Formula; Symmetry; Case; Functional; Theoretical band gap [eV]; experiment
InAl2N3; P3m1, #156; -; DFT-PBE; 1.10; -
Li2TaNbO6; R-3, #148; -; HSE06@PBE; 4.82; -
SnGeO4; P2_1/c, #14; -; HSE06@PBE; 2.44; -
tin carbide (SnC); Imm2, #44; -; rev-vdW-DF2; 0.00; -
Sr3AsBi; Pm-3m, #221; under an applied pressure of 4.5 GPa; DFT-HSE06; 0.46; -
10H-zinc sulphide; P6_3mc, #186; under an applied pressure of 4.5 GPa; PBEsol+D3(BJ); 2.47; ZnS (zincblende, F-43m) at ambient pressure: band gap 3.54 eV (300 K, direct)
InScPBr; P4mm; on the lattice of InScPI; rev-vdW-DF2; 0.00; -
Li2CaSiO4; P3121; +2.4% uniaxial strain along [0001], other dimensions held; optB88-vdW; 4.93; -
titanium disulfide (TiS2); P6_3mc, #186; same cell size and shape as SnS2; PBE+D3(BJ); 0.26; unstrained TiS2 (CdI2 type, P-3m1): band gap 0.3 eV (single crystal)
BiInGa2O6; R3, #146; shear strain of +1.2% between the [1-100] and [0001] directions; DFT-PBE; 1.88; -
Na2NCl; P-6m2, #187; -; SCAN; 0.00; -
GaInO3; R32, #155; -; HSE06@PBE; 3.22; GaInO3 (β-Ga2O3 type, C2/m): band gap 3.3 eV (approximate)
B2 cesium chloride; -; under biaxial strain of +1.5% in the (110) plane, other dimensions fixed; HSE06@PBE; 6.14; unstrained CsCl (Pm-3m): band gap 8.4 eV (approximate, exciton absorption not clearly separated, optical absorption)
Hg2STe; R3m; -; DFT-PBEsol; 0.00; -
cubic perovskite lead metastannate; -; starting symmetry: Pmmm; DFT (LDA); 1.26; PbSnO3 (Fd-3m): band gap 2.8 eV (powder, UV-vis diffuse reflectance)
CsLaP2O7; P4/mmm; -; DFT-r2SCAN; 0.00; -